* InGaAlAs3, (10-10) film, about 7 Å thick (on the ordered crystal's own axes), with Sb for the outermost As: LDA electron affinity 3.96 eV
* CdAl$_{2}$Se$_{4}$ in I4$_{1}$/amd, mercury-on-cadmium substitution (Hg$_{Cd}$), substitution level 1/4: PBEsol unit cell dimension a 7.662 angstrom, unit-cell parameter c 10.81 angstrom, average distance from the dopant site to its 4 nearest neighbors 2.613 angstrom, relative change in volume per atom 0.204 %
* Al$_{2}$TeSe in R3m, neutral selenium antisite on the tellurium site (Se$_{Te}$), cell size N$_{atoms}$ = 52: HSE06 calculated largest energy gap near the Fermi level 1.604 eV, calculated gap between the highest occupied and lowest unoccupied levels 1.604 eV
* PdGa$_{5}$ in I4/mcm, indium-on-palladium substitution (In$_{Pd}$), substitution level 1/4: WC (remark: doubtful) DOS near E$_{F}$ (about ±0.4 eV) 0.294 states/eV per atom
* Bi2Sb2Se3Te3 in C2/m: PET-MAD-S 1.6+D3(BJ) (machine-learned potential) volume 30.8 Å³/atom
* cubic SrF$_{2}$ (111), 10.2 Å thick film: PBE average nearest-neighbor distance 2.516 angstrom, slab thickness between the outermost nuclei 8.376 angstrom, shortest interatomic distance d$_{min}$ 2.511 angstrom
* In4GaAlAs6 in P1, neutral Al-on-In antisite (site 3 of 4), 24-atom cell: PBEsol0 calculated largest energy gap near the Fermi level 1.636 eV, calculated gap between the highest occupied and lowest unoccupied levels 1.636 eV
* InGaAlP$_{3}$ in P3m1: PBE transverse wave speed c$_{T}$ in a polycrystalline solid 3.340 km s⁻¹, Θ$_{D}$ (elastic) 390.6 K
* orthorhombic SnSe in Pnma, sheet, 1-layer: HSE06@PBE (remark: doubtful: differences from other cells or methods may come from unequal k-meshes, smearings or other settings) calculated band gap 1.30 eV [experiment: SnSe (alpha phase, Pnma): band gap 1.4 eV (few layers, film, 6 layers, 4.2 K, scanning tunneling spectroscopy)]
* SnPbSTe (010) in Cm, 6.6 Å thick film: r2SCAN electron affinity 3.99 eV
* BAlN$_{2}$, (11-20) film, thickness t ≈ 9 Å (ordered-cell indices): PBE0@PBE calculated minimum direct energy gap 4.651 eV
* Mo4S3Se4Te in P3m1, neutral Se-on-Mo antisite (site 3 of 4), 36-atom cell, from the pure elements: LDA (remark: doubtful: it includes the strain energy of another functional's geometry) formation enthalpy 4.97 eV